## Fe3Co (Cmmm)
MACE-MPA-0 (machine-learned potential) results
volume: 11.7 Å³/atom

## δ′-NbN (P63/mmc)
DFT-PBEsol results
density of states within about 0.2 eV of the Fermi level: 0.200 states/eV per atom
mean Fermi velocity: 4.737 10⁵ m/s
energy relative to the wurtzite structure: -437.6 meV/atom

## Ga3AlN4 (Cm)
DFT-PBE results
lowest optical phonon at the zone centre (negative if imaginary): 144.7 cm⁻¹
mean electronic relative permittivity: 5.564
long-wavelength refractive index (mean over directions): 2.359

## Cs3CoBr5 (I4/mcm, tetragonal), moments aligned ferromagnetically
PBEsol+U results
largest spin moment on one atom: 2.582 μB

## α-cristobalite SiO2 (P41212)
DFT-PBEsol results
remark: without LO-TO splitting
top optical phonon: 1184 cm-1
lab value: highest zone-centre phonon 1196 cm⁻¹ (powder, infrared spectroscopy)

## Sr3ZrTi2O9 (P-3m1), -1.5% uniaxial strain along [0001]
DFT (LDA) results
volume: 12.2 Å³/atom

## MgNiH2 (P4/mmm, tetragonal), (001) plane strained biaxially by +1%
r2SCAN+rVV10 results
calculated band gap: 0.00 eV

## HfCo3C2 (P6/mmm, hexagonal), lattice fixed to that of HfCo3B2
revPBE results
net moment: 0.00 μB/atom

## La2PbHfO6 (R-3, rhombohedral)
HSE06@PBE results
calculated band gap: 3.57 eV

## Mg2Ni (P6222), at 20 GPa
MACE-MPA-0 (machine-learned potential) results
volume: 14.1 Å³/atom

## ZnTe, (001) plane strained biaxially by +0.8%
PBE+D3(BJ) results
lowest optical phonon at the zone centre (negative if imaginary): 192.1 cm⁻¹

## ordered Hf0.75Zr0.25S2 (C2/m, monoclinic), (100) plane strained biaxially by -1.5%
PBE+D3(BJ) results
remark: doubtful
mean electron mass: 0.48 m_e

## ordered Ti0.5Zr0.5S2 (P-3m1, trigonal)
PBE+D3(BJ) results
remark: doubtful: the gap is so narrow that the bands may be crossed or inverted
calculated band gap: 0.06 eV

## InPS2 (P-6m2, hexagonal)
DFT-PBEsol results
density of states within about 0.2 eV of the Fermi level: 0.332 states/eV per atom
mean Fermi velocity: 6.273 10⁵ m/s

## In3AsSb2 (Imm2, orthorhombic)
PET-MAD-S 1.6 (machine-learned potential) results
bulk modulus: 47 GPa

## Sc2InBiO6 (Cm, monoclinic)
DFT-PBEsol results
mean electron mass: 1.46 m_e

## NaCuSe (P4/nmm), +1% uniaxial strain along [110]
DFT-PBEsol results
lowest optical phonon at the zone centre (negative if imaginary): 48.33 cm⁻¹

## WS2, free-standing 2D crystal
DFT-PBEsol results
lowest optical phonon at the zone centre (negative if imaginary): 289.9 cm⁻¹

## rocksalt NaH, (001) plane strained biaxially by -1%
PBE+D3(BJ) results
volume: 13.1 Å³/atom
lab value: unstrained NaH (Fm-3m): volume 14.53 Å³/atom (diffraction)

## Zr2TiN3 (C2/m, monoclinic), C2/m ordering, 50% unlike pairs
DFT-PBEsol results
remark: doubtful: it includes the strain energy of another functional's geometry
energy relative to the C2/m order with 44% unlike pairs: 7.976 meV/atom

## PbAl7 (P4/mmm, tetragonal)
DFT-r2SCAN results
bulk modulus: 68 GPa

## Li3Ta2NbO9 (P-3m1, trigonal)
SevenNet-l3i5 (machine-learned potential) results
lowest optical phonon at the zone centre (negative if imaginary): -195.2 cm⁻¹

## WSSe, free-standing 2D crystal
HSE06@PBE results
electron affinity: 3.40 eV

## CaMg2Bi2 (P-3m1)
DFT-PBEsol results
shear modulus (Hill average): 23.97 GPa
Young's modulus (Hill average): 59.47 GPa
elastic constant C11: 72.59 GPa
elastic constant C12: 26.39 GPa
elastic constant C13: 21.39 GPa

## Fe2Co3Pt (Cmmm, orthorhombic), (001) plane strained biaxially by -1%
EAM (force field) results
volume: 11.4 Å³/atom

## ordered HfSn0.5Ge0.5O4 (Immm, orthorhombic), +1.2% strain applied along the [100] axis
SevenNet-l3i5+D3(BJ) (machine-learned potential) results
volume: 11.8 Å³/atom

## TaMoS2Se2 (P3m1, trigonal), P = 4.5 GPa
PBE+D3(BJ) results
change in volume: -6.642 %

## altaite (PbTe)
DFT-r2SCAN results
volume: 34.9 Å³/atom
lab value: volume 33.90 Å³/atom (diffraction)

## ordered Hg0.5Cd0.5Se (P3m1, trigonal)
PET-OMAD-S (machine-learned potential) results
volume: 28.5 Å³/atom

## RuMnSe4 (Cmmm, orthorhombic)
DFT-r2SCAN results
net moment: 0.49 μB/atom

## MgAuP (P-62m, hexagonal)
DFT-PBE results
energy of formation: -0.32 eV/atom

## NbBGe2 (R3m, rhombohedral)
PET-OMat-S (machine-learned potential) results
energy of formation: 0.19 eV/atom